First-principles data

## Hf2ZrS4Se2 (C2/m)
vdW-DF-C09 results
hole mass (harmonic mean over directions): 0.490 m_e

## MnO2, (100) film, about 9 Å thick, with Se for the outermost O
DFT-LDA results
net magnetic moment: 0.95 μB/atom

## CaCd2P2 (P-3m1)
r2SCAN meta-GGA results
formation energy: -0.71 eV/atom

## MgZnO2 (P3m1), nitrogen dopant on an oxygen site (next to 1 Mg and 3 Zn), dopant: N, 5.56%
r2SCAN meta-GGA results
theoretical widest gap near the Fermi level: 1.226 eV
theoretical gap between filled and empty levels: 0.762 eV
measured: MgZnO2 (alloy, P63mc): band gap = 4.5 eV (film)

## Ru2Ir (P-3m1)
WC results
theoretical band gap: 0.00 eV

## Y2Sc2InN5 (I4/mmm), carbon dopant on a nitrogen site (next to 1 In, 4 Sc and 1 Y), dopant: C, 10%
DFT (PBEsol) results
remark: doubtful: the moment doesn't fit the electron count, so bands are partly filled on this k-mesh
net spin moment of the cell: 0.664 μB
largest spin moment on one atom: 0.139 μB

## Cs3NbO8 (I-42m), neutral cesium vacancy (8-fold site), 48-site supercell, all Δμ = 0 relative to the elemental phases
r2SCAN+D3(BJ) results
remark: doubtful: it includes the strain energy of another functional's geometry
formation energy: 4.45 eV

## (001) C2/c FeSiO3 clinopyroxene surface, 9.9 Å thin film
DFT (PBE) results
net magnetic moment: 0.80 μB/atom

## zinc-blende SiGe (F-43m)
DFT (PBE) results
longitudinal speed of sound in a polycrystal: 6.261 km/s
transverse speed of sound in a polycrystal: 3.823 km/s
elastic Debye temperature: 447.8 K

## gamma-GaSe
HSE06+D4 results
theoretical band gap: 1.54 eV
measured: band gap = 2.0 eV

## PdNiGe2 (Pmn21), (100) surface, 7.0 Å film
r2SCAN+rVV10 results
remark: doubtful: it includes the strain energy of another functional's geometry
surface energy: 1.59 J/m2

## Ga2NAs (Cm)
DFT (PBE) results
density of states within about 0.4 eV of the Fermi level: 0.064 states/eV per atom